Calculated properties

compound; space group; system; theory; calculated energy band gap [eV]; lab value
Sn4Ge; I4/m, No. 87; -; HSE06; 0.00; -
CdZn3S3Se; R3m, No. 160; applied [0001]–[11-20] shear of +1.5%; B3PW91; 2.64; -
LiAlSe2; I-42d, No. 122; -; HSE06; 3.97; LiAlSe2 (Pna21): band gap = 3.6 eV (powder, optical band gap)
Cu2CdTiS4; I-42m; -1% uniaxial strain along [100]; r²SCAN; 0.86; -
Ti3Pt3GeSi2; Imm2; -; QSGW; 1.52; -
CdGeIn4O8; R3m, No. 160; -; HISS; 1.36; -
Mg2NiPd; Fm-3m, No. 225; -; optPBE-vdW; 0.00; -
LaCuZnAl2; I-4m2, No. 119; -; HSE06; 0.00; -
Hf3MoN4; Pmm2, No. 25; -; HSE06; 0.00; -
NaPd3B; P6/mmm; -; r²SCAN; 0.00; -
YGaO3; Pcca, No. 54; -; HSE06; 5.28; -
Ba4TeSe3; R-3m; -; TASK; 3.13; -
LaAuSO2; P21, No. 4; -3.6% equibiaxial strain in (001), other strain components zero; PBEsol; 1.15; -
Hg2SSe; R3m; -; LAK; 0.00; -
HfZr2Ni; P4/mmm; -; HISS; 0.00; -
KRhTe2; R-3m, No. 166; -; BEEF-vdW; 0.51; -